Simulation summary

tetragonal lanthanum cobalt boride (LaCo2B2) in I4/mmm was studied in optB88-vdW, where its atomic volume equals 13.2 Å³ per atom. Na3As-type sodium phosphide (-1% (0001) biaxial strain) was studied in PET-MAD-S 1.6 (machine-learned potential), where its atomic volume equals 22.7 Å³ per atom. When unstrained Na3P (P63/mmc) is measured, the volume is 23.32 Å³/atom (165 K, diffraction). D022 titanium trialuminide (uniaxially strained by +2% along [110]) was studied in MACE-MPA-0 (machine-learned potential), where its atomic volume equals 15.8 Å³ per atom. GaAlN2 in P3m1 was studied in PBEsol, where its atomic volume equals 10.9 Å³ per atom. Within r2SCAN, shandite-type Ni3Sn2S2 is found to have an atomic volume of 16.3 Å³ per atom. In the lab, Ni3Sn2S2 (R-3m) shows a volume of 16.19 Å³/atom (diffraction). cubic lithium lead fluoride (LiPbF3) in Pm-3m was studied in PBEsol, where its atomic volume equals 11.4 Å³ per atom. Within PBE, 3R-cuprous aluminate (at 16 GPa) is found to have an atomic volume of 9.5 Å³ per atom. In experiments on CuAlO2 (R-3m) at ambient pressure, the volume is 10.04 Å³/atom (diffraction). tetragonal YBi2O4I in P4/mmm was studied in PBEsol, where its atomic volume equals 18.0 Å³ per atom. Experiment gives it a volume of 18.14 Å³/atom (diffraction). Within PET-MAD-S 1.6 (machine-learned potential), stishovite (silica) in P4_2/mnm (at 7.5 GPa) is found to have an atomic volume of 7.6 Å³ per atom. Experimentally, SiO2 (P42/mnm) at ambient pressure has a volume of 7.77 Å³/atom (diffraction). Within PBEsol, hexagonal lithium phosphide in P6_3/mmc (+2% (11-20) biaxial strain) (remark: doubtful) is found to have an atomic volume of 14.8 Å³ per atom. As measured, unstrained Li3P (P63/mmc) has a volume of 14.63 Å³/atom (167 K, diffraction). half-Heusler TaRuSb was studied in TPSS, where its atomic volume equals 19.4 Å³ per atom. tetragonal tantalum titanium niobium nitride (TaTiNbN3) in I4mm was studied in MACE-MPA-0 (machine-learned potential), where its atomic volume equals 10.5 Å³ per atom. Within PBEsol, tetragonal ordered Rb0.5Na0.5Br in P4/mmm is found to have an atomic volume of 34.3 Å³ per atom. TiNiSi in F-43m (+2.4% uniaxial strain along [001]) was studied in PBEsol, where its atomic volume equals 14.1 Å³ per atom. Measurements on unstrained TiNiSi (Pnma) find a volume of 13.19 Å³/atom (diffraction). Within r2SCAN, TiWN in P3m1 is found to have an atomic volume of 12.1 Å³ per atom. Within PET-MAD-S 1.6 (machine-learned potential), hexagonal ordered Mg0.5Zn0.5O in P-6m2 (+1% (0001) biaxial strain) is found to have an atomic volume of 11.3 Å³ per atom.